Calculated properties

compound	symmetry	measured	functional	rigidity modulus [GPa]	Young modulus [GPa]
tetragonal MgZrN2	I4_1/amd, #141	-	r2SCAN+rVV10	145	352
rhombohedral Ba3Lu4O9	R3, #146	-	r2SCAN+rVV10	59	152
beta-GaO(OH)	-	-	r2SCAN+rVV10	106	260
monoclinic Ra2Mg(PO4)2	P2_1/c, #14	-	DFT (r2SCAN)	31	80
rhombohedral CaHfO3	R-3, #148	-	DFT (r2SCAN)	65	170
cubic Sc2Pd	Fd-3m, #227	-	r2SCAN+rVV10	34	92
cubic TiW3	Fm-3m, #225	-	DFT-PBEsol	92	248
monoclinic Sc3FeSi3	C2/m, #12	-	DFT (r2SCAN)	81	195
tetragonal ScNi2Si2	I4/mmm, #139	-	DFT (r2SCAN)	68	178
orthorhombic Y2ZnSi3	Fddd, #70	-	DFT (r2SCAN)	66	161
orthorhombic Sc5Hf5Ge6	Amm2, #38	-	DFT (r2SCAN)	82	200
SrAlSiH	P3m1	-	DFT (r2SCAN)	44	105
Bi24RhAs7S48	P1	-	r2SCAN+rVV10	13	34
cubic Si3As4	P-43m, #215	-	r2SCAN+rVV10	47	115
trigonal CaAg2Te2	P-3m1, #164	-	r2SCAN+rVV10	16	44
SrHf3N4	R-3m	-	DFT (r2SCAN)	150	365
Ca12Fe8Zr8GeSi3O48	I-4	-	r2SCAN+U	64	164
NbSn	P213	-	DFT (r2SCAN)	46	125
ZrTiC2	R-3m	-	DFT-PBEsol	173	421
rhombohedral Tb4Se3	R-3m, #166	-	r2SCAN+rVV10	37	95
cubic NbFeSb	F-43m, #216	-	DFT (r2SCAN)	89	229
monoclinic V4Al5	C2/m, #12	-	DFT (r2SCAN)	85	206
Ti3AlC2	P63/mmc	shear modulus 124 GPa (295 K, pulse-echo ultrasound), Young's modulus 300 GPa (312 MAX phase)	DFT-PBEsol	135	319
orthorhombic BaCd(SeO3)2	Pnma, #62	-	DFT (r2SCAN)	17	45
triclinic Zn16IrSi15O48	P1, #1	-	DFT (r2SCAN)	46	116
rhombohedral ZnMn2WO6	R3, #146	-	DFT (r2SCAN)	33	91
cubic MnRu4Ga3	Im-3m, #229	-	DFT (r2SCAN)	108	279
trigonal FePO4	-	-	r2SCAN+U	18	44
tetragonal Hf2MoAl	P4/mmm, #123	-	DFT (r2SCAN)	66	170
Mo3N2	Fddd	-	r2SCAN+rVV10	156	405
orthorhombic Ag2InTe3	Imm2, #44	-	r2SCAN+rVV10	9	24
cubic Zr6Co23	Fm-3m, #225	-	DFT (r2SCAN)	88	226